Computed values

DFT (PBEsol) run on Ni₂CuSn (space group Ama2, no. 40), +1.2% biaxial strain in the (001) plane finished: length of lattice vector a = 4.290 Å, lattice constant b = 9.326 Å, cell length c = 5.194 Å, density ρ = 9.577 g/cm^3, mean nearest-neighbour (NN) spacing = 2.521 Å, shortest center-to-vertex distance in the Cu coordination polyhedron = 2.491 Å
DFT (PBEsol) run on Cs (space group Im-3m) finished: length of lattice vector a = 6.008 Å, density ρ = 2.035 g/cm^3, mean nearest-neighbour (NN) spacing = 5.203 Å, shortest interatomic distance involving Cs = 5.203 Å [measured: a = 6.06 Å (bcc), density 1.87 g/cm³ (given as relative density)]
PBE+D3(BJ) run on ordered InSe₀.₅S₀.₅ (space group P6̄m2, no. 187), +0.75% biaxial strain in the (0001) plane finished: length of lattice vector a = 3.986 Å, cell length c = 16.39 Å, density ρ = 5.017 g/cm^3, mean nearest-neighbour (NN) spacing = 2.604 Å, shortest center-to-vertex distance in the S coordination polyhedron = 2.560 Å, longest S bond length in the first coordination shell = 2.560 Å
DFT (PBEsol) run on BaSrHfTiO₆ (space group F4̄3m, no. 216) finished: length of lattice vector a = 8.079 Å, density ρ = 6.894 g/cm^3, mean nearest-neighbour (NN) spacing = 2.155 Å, shortest center-to-vertex distance in the Sr coordination polyhedron = 2.857 Å, longest Sr bond length in the first coordination shell = 2.857 Å
DFT (PBE) run on BaMg₂Sb₂ (space group P3̄m1, no. 164) finished: length of lattice vector a = 4.820 Å, cell length c = 8.214 Å, density ρ = 4.315 g/cm^3, mean nearest-neighbour (NN) spacing = 3.046 Å [measured: a = 4.768, c = 8.129 Å (polycrystal, powder X-ray diffraction), density 4.47 g/cm³ (Al2CaSi2 type, X-ray density)]
DFT (PBE) run on Zr₃RhCo₂Tl₃ (space group P6̄2c, no. 190) finished: length of lattice vector a = 7.405 Å, cell length c = 7.208 Å
PBE+D3(BJ) run on ZrVS₄ (space group P6̄m2, no. 187), -0.5% biaxial strain in the (0001) plane finished: length of lattice vector a = 3.340 Å, cell length c = 11.73 Å, density ρ = 3.962 g/cm^3, mean nearest-neighbour (NN) spacing = 2.462 Å, shortest center-to-vertex distance in the Zr coordination polyhedron = 2.524 Å, longest Zr bond length in the first coordination shell = 2.524 Å
DFT (PBEsol) run on Ga₂Al₂GeO₈ (space group C2/m, no. 12) finished: length of lattice vector a = 11.91 Å, lattice constant b = 2.950 Å, cell length c = 9.287 Å, density ρ = 4.892 g/cm^3, mean nearest-neighbour (NN) spacing = 1.845 Å, conventional unit cell angle β = 124.9 degrees
DFT (PBE) run on Sn₂CO₆ (space group C222, no. 21), at 3 GPa finished: length of lattice vector a = 5.114 Å, lattice constant b = 9.056 Å, cell length c = 6.215 Å, density ρ = 3.986 g/cm^3, mean nearest-neighbour (NN) spacing = 1.635 Å, shortest center-to-vertex distance in the C coordination polyhedron = 1.389 Å
r2SCAN meta-GGA run on ordered PdSi₀.₂₅Ge₀.₇₅ (space group Pm, no. 6), at 5 GPa finished: length of lattice vector a = 5.706 Å, lattice constant b = 3.462 Å, cell length c = 6.200 Å, density ρ = 9.106 g/cm^3, mean nearest-neighbour (NN) spacing = 2.465 Å, shortest center-to-vertex distance in the Ge coordination polyhedron = 2.482 Å
r2SCAN meta-GGA run on α-cristobalite silicon dioxide finished: length of lattice vector a = 4.990 Å, cell length c = 6.932 Å, density ρ = 2.312 g/cm^3, mean nearest-neighbour (NN) spacing = 1.612 Å, shortest interatomic distance involving Si = 1.612 Å [measured: a = 4.971, c = 6.928 Å (α-cristobalite, 296 K), density 2.26 g/cm³ (cristobalite, X-ray density, phase in fly ash sintered at 1200 C, X-ray diffraction)]
DFT-LDA run on InGaN2 (space group Pmn21) finished: length of lattice vector a = 3.309 Å, lattice constant b = 5.821 Å, cell length c = 5.361 Å, density ρ = 6.835 g/cm^3, mean nearest-neighbour (NN) spacing = 1.973 Å
PBE+U run on Mg₂EuCu₉ (space group P6₃/mmc, no. 194) finished: length of lattice vector a = 5.117 Å, cell length c = 16.16 Å
DFT (PBEsol) run on Hf₂ZrSe₆, 2D slab finished: length of lattice vector a = 6.440 Å, mean nearest-neighbour (NN) spacing = 2.657 Å, separation of the outermost nuclei along the surface normal = 3.147 Å, shortest center-to-vertex distance in the Se coordination polyhedron = 2.654 Å, longest Se bond length in the first coordination shell = 2.676 Å
DFT (PBEsol) run on Gd2SiWO8 (space group I-4), at 4 GPa finished: length of lattice vector a = 5.044 Å, cell length c = 10.92 Å, density ρ = 7.823 g/cm^3, mean nearest-neighbour (NN) spacing = 1.828 Å, shortest center-to-vertex distance in the Gd coordination polyhedron = 2.289 Å, longest Gd bond length in the first coordination shell = 2.430 Å
r2SCAN meta-GGA run on TaNb3C2N2 (space group I4/mmm) finished: length of lattice vector a = 4.439 Å, cell length c = 8.894 Å, density ρ = 9.696 g/cm^3, mean nearest-neighbour (NN) spacing = 2.212 Å, shortest center-to-vertex distance in the Nb coordination polyhedron = 2.220 Å, longest Nb bond length in the first coordination shell = 2.248 Å
PBE+D3(BJ) run on ordered SnS₁.₂₅Se₀.₇₅ (space group P3m1, no. 156), -0.5% biaxial strain in the (0001) plane finished: length of lattice vector a = 3.711 Å, cell length c = 23.74 Å, density ρ = 5.114 g/cm^3, mean nearest-neighbour (NN) spacing = 2.629 Å, shortest center-to-vertex distance in the S coordination polyhedron = 2.593 Å, longest S bond length in the first coordination shell = 2.600 Å
DFT (PBEsol) run on NbVN₂ (space group Pmm2, no. 25), -1% uniaxial strain along [100] finished: length of lattice vector a = 2.813 Å, lattice constant b = 5.497 Å, cell length c = 9.836 Å, density ρ = 7.503 g/cm^3, mean nearest-neighbour (NN) spacing = 2.099 Å, shortest center-to-vertex distance in the Nb coordination polyhedron = 2.137 Å
r2SCAN meta-GGA run on Ta3Nb3Ga4 (space group Amm2) finished: length of lattice vector a = 3.500 Å, lattice constant b = 9.738 Å, cell length c = 9.733 Å, density ρ = 11.02 g/cm^3, mean nearest-neighbour (NN) spacing = 2.567 Å
r2SCAN meta-GGA run on Sn₂SiGeTe₈ (space group Pmmm, no. 47) finished: length of lattice vector a = 4.254 Å, lattice constant b = 9.514 Å, cell length c = 9.716 Å, density ρ = 5.739 g/cm^3, mean nearest-neighbour (NN) spacing = 2.805 Å
PBE+D3(BJ) run on AgSbOTe (space group P3m1), at 6 GPa finished: length of lattice vector a = 3.183 Å, cell length c = 25.67 Å, density ρ = 8.252 g/cm^3, mean nearest-neighbour (NN) spacing = 2.427 Å, shortest center-to-vertex distance in the Ag coordination polyhedron = 2.325 Å, longest Ag bond length in the first coordination shell = 2.952 Å
DFT (PBE) run on HfSnO₄ (space group Cmmm, no. 65) finished: length of lattice vector a = 6.853 Å, lattice constant b = 6.903 Å, cell length c = 3.226 Å, density ρ = 7.861 g/cm^3, mean nearest-neighbour (NN) spacing = 2.093 Å
DFT (PBEsol) run on FePd (space group R-3m), -3% biaxial strain in the (0001) plane finished: length of lattice vector a = 2.599 Å, cell length c = 13.14 Å, density ρ = 10.51 g/cm^3, mean nearest-neighbour (NN) spacing = 2.599 Å, shortest center-to-vertex distance in the Pd coordination polyhedron = 2.599 Å, longest Pd bond length in the first coordination shell = 2.655 Å
DFT (PBE) run on AuSbTe₂ (space group R3m, no. 160), -0.5% biaxial strain in the (0001) plane finished: length of lattice vector a = 4.211 Å, cell length c = 21.67 Å, density ρ = 8.591 g/cm^3, mean nearest-neighbour (NN) spacing = 2.907 Å, shortest center-to-vertex distance in the Te coordination polyhedron = 2.814 Å, longest Te bond length in the first coordination shell = 3.350 Å